{"formula": "Y2O2Se", "sg": "P-3m1, No. 164", "xc": "HSE06 hybrid DFT", "calculated least direct gap [eV]": 3.40, "calculated band gap with spin-orbit coupling [eV]": 3.04}
{"formula": "Sc2N", "sg": "Fd-3m, No. 227", "xc": "r2SCAN meta-GGA", "bulk modulus [GPa]": 112}
{"formula": "GaCd7Cu16O32", "sg": "C2, No. 5", "case": "without spin polarization", "xc": "r2SCAN+U", "energy of formation [eV per atom]": -0.86}
{"formula": "B1 TaC", "case": "without spin polarization", "xc": "r2SCAN meta-GGA", "volume [Å³ per atom]": 11.1, "lab value": "TaC (Fm-3m): volume = 11.04 Å³/atom (diffraction)"}
{"formula": "Al6Fe5", "sg": "I4/mmm, No. 139", "xc": "r2SCAN meta-GGA", "density [g/cm³]": 5.40, "energy above competing phases [meV/atom]": 53, "cohesive energy [eV/atom]": 4.28, "states at Fermi level [per eV per atom]": 0.36}
{"formula": "AuLaSb2", "sg": "P4/nmm, No. 129", "xc": "DFT (PBEsol)", "mean energy of a set of vacancies [eV]": 1.16}
{"formula": "Co8Ni3", "sg": "C2/m", "case": "(112) surface", "xc": "r2SCAN meta-GGA", "surface energy [J/m²]": 2.51}
{"formula": "Cu2CdSiS4", "sg": "Pmn21", "xc": "r2SCAN meta-GGA", "shear modulus [GPa]": 31, "Young's modulus [GPa]": 82}
{"formula": "Ga6Sr4O12Se", "sg": "I-43m, No. 217", "xc": "HSE06 hybrid DFT", "calculated band gap [eV]": 3.53}
{"formula": "BiZnBaAs", "sg": "I4/mmm, No. 139", "xc": "r2SCAN+rVV10", "bulk modulus [GPa]": 47}
{"formula": "ZrGe2O6", "sg": "P-31m", "xc": "DFT-LDA", "shear modulus [GPa]": 124, "Young's modulus [GPa]": 317}
{"formula": "Ta3YN6", "sg": "P2_1/m, No. 11", "case": "Fe_i center", "xc": "r2SCAN, against HSE06's band edges", "defect's donor level, below the conduction-band bottom [eV]": 0.35, "defect's deepest level, from the nearer band edge [eV]": 0.53}
{"formula": "Ga16Pt3Nd4", "sg": "P4/mmm, No. 123", "xc": "r2SCAN meta-GGA", "energy of formation [eV per atom]": -0.69}
{"formula": "Cs4Ga2Se5", "sg": "P-1", "xc": "HSE06 hybrid DFT", "calculated band gap [eV]": 3.25}
{"formula": "SnMgAsP", "sg": "I2_12_12_1, No. 24", "xc": "HSE06+D3", "energy of formation [eV per atom]": -0.36}
{"formula": "Ag3K3As2", "sg": "R-3m, No. 166", "xc": "HSE06 hybrid DFT", "net moment [μB per atom]": 0.00}